Task: estimate the DFT-PBE result for Sn2GeC (P3m1).
Answer: energy of formation 0.66 eV/atom

Q: What does PET-OMat-S (machine-learned potential) give for Ba2FeNbO6 (P4/mmm) (remark: not the ground state)?
A: The elastic constant C44 is 93.01 GPa.

Task: estimate the DFT-PBEsol result for Zr2TaNbN4 (P-6m2) ((11-20) in-plane biaxial strain of +1.5%).
Answer: volume 11.3 Å³/atom

Q: What does PET-OMat-S (machine-learned potential) give for NbMo3N4 (P-6m2)?
A: The energy of formation is -0.63 eV/atom.

Task: estimate the EAM (force field) result for W2Re (Fmmm) (+2% biaxial (001) strain at constant perpendicular cell length).
Answer: energy relative to the unstrained cell 30.99 meV/atom and mean in-plane stress, positive in tension 14.84 GPa

Q: What does DFT-PBE give for an ultrathin sheet of GeCrTe3?
A: The theoretical band gap is 0.34 eV.

Q: What does PBE0 give for Al4PAsSb2 (I-4)?
A: The theoretical smallest direct gap is 2.493 eV.

Task: estimate the DFT-r2SCAN result for Sn2Si4C5Ge (P3m1) ((10-10) in-plane biaxial strain of +1.2%).
Answer: lattice constant c 17.11 Å, density 4.772 g/cm³, mean distance to the nearest neighbour 1.989 Å, shortest distance from C to its first shell of neighbours 1.871 Å, longest distance from C to its first shell of neighbours 2.238 Å and strain normal to the (10-10) plane -0.567 %

Q: What does PBE+D3(BJ) give for CuI (Fm-3m)?
A: The volume is 22.5 Å³/atom.
Experiment gives CuI (F-43m) a volume of 27.74 Å³/atom (diffraction).

Q: What does MS2 give for TiSiO4 (P2/c) (remark: doubtful)?
A: The mean electron mass is 2.23 m_e.

Q: What does DFT (LDA) give for CoPd (P63/mmc)?
A: The net moment is 1.08 μB/atom.
When CoPd (phase not stated) is measured, the saturation moment per atom is 1.16 μB.

Task: estimate the HSE06@PBE result for ordered GaP0.25As0.75 (Pm) (under 0.5 GPa pressure).
Answer: theoretical band gap 1.52 eV
Experiment gives GaP0.25As0.75 (alloy, F-43m) a band gap of 1.72 eV (film, photoluminescence).

Task: estimate the rev-vdW-DF2 result for a sheet of GeS.
Answer: ionization energy 5.06 eV

Task: estimate the DFT-PBEsol result for InAl3B2N6 (P3m1) (cell parameters taken from GaAl3B2N6).
Answer: theoretical band gap 1.16 eV

Task: estimate the DFT-PBEsol result for GeTaCSn (Pmm2).
Answer: energy of formation 0.57 eV/atom

Task: estimate the DFT-PBEsol result for ZrTaSi2 (P21/m).
Answer: lattice constant a 5.131 Å, lattice constant b 3.764 Å, lattice constant c 6.653 Å, density 8.488 g/cm³, mean distance to the nearest neighbour 2.537 Å and β of the conventional cell 91.43 °

Task: estimate the DFT (LDA) result for NbFeSb (F-43m) (remark: without LO-TO splitting).
Answer: top optical phonon 275 cm-1

Q: What does DFT-PBEsol give for MnP-type IrSi (Pnma)?
A: The lattice constant a is 5.539 Å, the lattice constant b is 3.226 Å, the lattice constant c is 6.280 Å, the density is 13.04 g/cm³, the mean distance to the nearest neighbour is 2.412 Å and the shortest distance from Ir to another atom is 2.412 Å.
As measured, IrSi (Pnma) has a = 5.546 Å (powder, on the paper's own axes) and a density of 13.1 g/cm³.

Task: estimate the DFT-PBEsol result for MgTaNbO6 (P-421m) ((100) in-plane biaxial strain of +3%) (remark: doubtful: the k-points may have missed a band edge, or a crossing of bands).
Answer: mean electron mass 1.27 m_e

Task: estimate the DFT (LDA) result for SnGe3SSe3 (Pm).
Answer: mean electron mass 0.37 m_e

Q: What does DFT-PBEsol give for TaNbCN (P3m1) ([1-100] axis strained uniaxially by +1%)?
A: The density of states within about 0.2 eV of the Fermi level is 0.509 states/eV per atom and the mean Fermi velocity is 3.725 10⁵ m/s.

Task: estimate the rSCAN result for w-BN (P63mc) (remark: doubtful: it includes the strain energy of another functional's geometry).
Answer: energy relative to the P63/mmc structure 69.57 meV/atom

Task: estimate the DFT-r2SCAN result for Mo2As2O (R-3m).
Answer: lattice constant a 4.247 Å, lattice constant c 19.19 Å, density 5.946 g/cm³, mean distance to the nearest neighbour 2.115 Å, shortest distance from O to its first shell of neighbours 1.890 Å and longest distance from O to its first shell of neighbours 1.890 Å

Q: What does DFT-PBEsol give for IrRh2Co3 (Cm)?
A: The net moment is 0.93 μB/atom.

Q: What does DFT-PBEsol give for KGe2Br5 (I4/mcm) (cell parameters taken from KSn2Br5)?
A: The theoretical band gap is 2.06 eV.

Q: What does MACE-MPA-0 (machine-learned potential) give for Y2RhZn (P4/mmm) ((001) in-plane biaxial strain of +3%)?
A: The lowest optical phonon at the zone centre (negative if imaginary) is 65.36 cm⁻¹.

Task: estimate the SCAN result for Ga2AlPAs2 (P3m1) (+1.5% biaxial (11-20) strain at constant perpendicular cell length).
Answer: theoretical band gap 1.07 eV

Task: estimate the PBE+D4 result for Ba2Cu2PSb (P-6m2) ((0001) in-plane biaxial strain of +1%).
Answer: theoretical band gap 0.00 eV

Q: What does r2SCAN+rVV10 give for ordered MoS1.5Se0.5 (Cm)?
A: The theoretical band gap is 0.81 eV.
In the lab, MoS1.5Se0.5 (alloy, P63/mmc) shows an optical gap of 1.79 eV (1 layer, photoluminescence).

Q: What does DFT-r2SCAN give for rhombohedral KNbO3?
A: The bulk modulus is 125 GPa.
As measured, KNbO3 (perovskite, Amm2) has a bulk modulus of 138 GPa.

Task: estimate the DFT-r2SCAN result for cubic perovskite CsCaBr3 (under 3 GPa pressure).
Answer: lattice constant a 5.517 Å, density 4.080 g/cm³, mean distance to the nearest neighbour 2.987 Å, shortest distance from Br to its first shell of neighbours 2.759 Å, longest distance from Br to its first shell of neighbours 2.759 Å and change in volume -9.899 %
Experimentally, CsCaBr3 (Pm-3m) has a density of 3.72 g/cm³ (Eu2+-doped). Experimentally, CsCaBr3 (Pm-3m) at ambient pressure has a = 5.69 Å.

Task: estimate the GFN1-xTB (tight binding) result for ordered Si0.5Ge0.5 (Cm) ([010] axis strained uniaxially by +1.2%) (remark: doubtful: the gap is so narrow that the bands may be crossed or inverted).
Answer: theoretical smallest direct gap 0.324 eV